First-principles data

Y2O2S (P63/mmc, No. 194) by HSE06 hybrid DFT -> calculated band gap 3.98 eV [observed: Y2O2S (P-3m1): band gap 4.6 eV]
SrCoGe2O6 (C2/c, No. 15) by HSE06 hybrid DFT -> calculated band gap 3.55 eV
TiRuP (Pnma, No. 62) by r2SCAN meta-GGA -> calculated band gap 0.00 eV [observed: TiRuP (P-62m): band gap 0 eV (a metal, no gap)]
Eu5Re2O12 (C2/m, No. 12) by HSE06 hybrid DFT -> calculated band gap 0.00 eV
TlMnPuSe3 (Cmcm, No. 63) by r2SCAN+rVV10 -> calculated band gap 0.74 eV
Sr2MnPaO6 (I4/mmm, No. 139) by r2SCAN+U -> calculated band gap 1.42 eV
C18H12Cl4 (P21/c, No. 14) by HSE06 hybrid DFT -> calculated band gap 2.29 eV
La2(C3H2O6)3·6H2O (R32, No. 155) by HSE06 hybrid DFT -> calculated band gap 5.85 eV